{"formula": "NaSrFeIrO6", "sg": "R3", "case": "pH: 13", "xc": "a Pourbaix diagram (r²SCAN+U, with tabulated energies of ions and oxides)", "driving force to decompose in water at pH 13 and 1.5 V [eV per atom]": 0.08, "share of its atoms other than O and H that dissolve or leave as gas at pH 13 and 1.5 V [%]": 75, "volume of the solids with oxygen that it turns into at pH 13 and 1.5 V, over its own": 0.2}
{"formula": "Na2CuFeO4", "sg": "R-3m", "case": "pH: 13", "xc": "a Pourbaix diagram (r²SCAN+U, with tabulated energies of ions and oxides)", "driving force to decompose in water at pH 13 and 1.5 V [eV per atom]": 0.15, "share of its atoms other than O and H that dissolve or leave as gas at pH 13 and 1.5 V [%]": 50, "volume of the solids with oxygen that it turns into at pH 13 and 1.5 V, over its own": 0.6}